## Cd$_3$CrTe$_4$ in P$\bar{4}$3m, No. 215
MACE-MPA-0 (machine-learned potential) results
formation energy: -0.29 eV/atom

## spinel trinickel tetrasulfide, at 8 GPa
PBEsol results
volume: 13.7 Å³/atom
measured: Ni3S4 (Fd-3m) at ambient pressure: volume = 16.05 Å³/atom (diffraction)